DFT results

We ran HSE06 on a nanosheet of TaMoS2Se2 (uniaxially strained by +4% along a shortest lattice vector, transverse dimensions unchanged) and found that its calculated E_gap is 0.0 eV.

We ran PET-OMAD-S (machine-learned potential) on SrCaSe4 in P4/nbm and found that its G_H is 26.95 GPa, its E_VRH is 68.05 GPa, its single-crystal elastic constant C11 is 77.07 GPa, its single-crystal elastic constant C12 is 50.11 GPa, its single-crystal elastic constant C13 is 25.99 GPa and its single-crystal elastic constant C33 is 75.29 GPa.

When trigonal Nb3CoNi2Si3 in P3m1 is calculated with r2SCAN, the mean atomic volume is 15 A^3/atom.

We ran PBEsol+D3(BJ) on orthorhombic silicon arsenide in Pnnm (P = 8 GPa) and found that its average DOS within approximately ±0.2 eV of the Fermi level is 0.261 states/eV per atom.

When α-krypton difluoride is calculated with r2SCAN+D3(BJ), the mean atomic volume is 18 A^3/atom.

When rhombohedral In3VO7 in R3m (biaxially strained by -1% in the (0001) plane) is calculated with HSE06, the strain along the (0001) plane normal is 1.095 %.

When monoclinic HgSnZn2Te4 in C2/m is calculated with LDA (remark: doubtful: it includes the strain energy of another functional's geometry), the formation energy from the elements is -0.2 eV/atom.

When tetragonal TaNbRu3Co3 in P-4m2 is calculated with r2SCAN, the average DOS within approximately ±0.2 eV of the Fermi level is 1.026 states/eV per atom.

When rhombohedral MgCdSTe in R3m is calculated with HSE06, the calculated direct gap E_g,dir is 1.214 eV.

We ran PBEsol on tetragonal Na2FeH4 in I4/mmm and found that its ρ is 2.694 g cm⁻³, its mean nearest-neighbour (NN) spacing is 1.857 Å, its unit cell dimension a is 3.409 Å, its lattice parameter c is 11.23 Å and its ⟨d⟩ from the Fe site to its 6 NNs is 1.680 Å.

We ran r2SCAN on cubic MnPtCoSn in F-43m (remark: doubtful: the cell is unstable against strain in DFT) and found that its bulk modulus B_0 is 163 GPa.

We ran PBEsol+DMFT on orthorhombic WMn2B4 in Immm (biaxially strained by +4.5% in the (010) plane, cell otherwise fixed) and found that its calculated E_gap is 0.0 eV.

We ran r2SCAN+rVV10 on CrNiF6 in R-3 (-2% biaxial strain in the (0001) plane) and found that its maximum local spin moment is 1.823 μB, its E_strained − E_unstrained is 2.075 meV/atom and its average in-plane stress (tensile positive) is -1.589 GPa.

We ran PBEsol on Li2Ba2BiSb in Imma (+1% biaxial strain in the (001) plane) and found that its mean atomic volume is 31 A^3/atom.

We ran PBEsol on monoclinic MgGeAl2In2Se8 in Cm and found that its mean atomic volume is 24 A^3/atom.

When In2SSe2 in Immm (on the lattice of Sc2SSe2) is calculated with HSE06, the calculated direct gap E_g,dir is 1.034 eV.

We ran PET-OMat-S (machine-learned potential) on monoclinic Na4GaCl5 in C2/m and found that its frequency of the lowest Γ-point optical mode (negative values denote imaginary frequencies) is 54.52 cm^-1.

When tetragonal ordered In2.5Ga0.5S4 in I-4 is calculated with MACE-MPA-0 (machine-learned potential), the frequency of the lowest Γ-point optical mode (negative values denote imaginary frequencies) is 32.90 cm^-1.

When LiZn2GaO4 in I-42m is calculated with MACE-MPA-0 (machine-learned potential), the frequency of the lowest Γ-point optical mode (negative values denote imaginary frequencies) is 147.6 cm^-1.

When triclinic C10H3Br2Cl2IN2 in P1 (P = 2 GPa) is calculated with r2SCAN+D3(BJ), the first-shell N bond distance (max.) is 1.335 Å and the relative volume change is -12.60 %.

We ran PBEsol on delta-AuSn in P63/mmc (biaxially strained by -2% in the (0001) plane) and found that its mean atomic volume is 22 A^3/atom. Experimentally, unstrained AuSn (P63/mmc) has a volume of 22.35 Å³/atom (diffraction).

We ran PBEsol on orthorhombic Ti7W5 in Cmmm (biaxially strained by -3% in the (001) plane) and found that its mean atomic volume is 15 A^3/atom.

We ran MGGAC on ErZrBi in P4/nmm (at 6 GPa) and found that its total magnetic moment per atom is 0.9 μ_B/atom.

When rhombohedral fluorine in R-3m (P = 8 GPa) is calculated with r2SCAN+D3(BJ) (remark: doubtful: two programs disagree under rVV10), the mean atomic volume is 10 A^3/atom.

We ran PBEsol on triclinic Ag2ZnBr2I2 in P1 and found that its directionally averaged hole effective mass (harmonic mean) is 0.534 m₀, its G_H is 6.70 GPa, its E_VRH is 17.73 GPa, its Hill-averaged Poisson ratio is 0.323 and its longitudinal acoustic velocity (polycrystalline average) is 2.204 km s⁻¹.

We ran HSE06 on tetragonal Ba4AsTe2Br in I4/mmm and found that its mean atomic volume is 41 A^3/atom.

When NaAgO2 in Cmcm is calculated with HSE06, the calculated E_gap is 2.1 eV.

When SnCdSeTe in Pmmm (at 2 GPa) is calculated with PBEsol, the mean atomic volume is 26 A^3/atom.

When tetragonal Sc3PtMn2 in P4/mmm is calculated with HSE06, the calculated E_gap is 0.0 eV.

We ran HSE06 on CaSiSeO6 in P312 and found that its calculated E_gap is 5.3 eV.

When Nb5CrMn4 in P4/mmm is calculated with r2SCAN, the total magnetic moment per atom is 0.1 μ_B/atom.

When rhombohedral SrGe2Sb2 in R-3m is calculated with PBEsol, the calculated E_gap is 0.0 eV.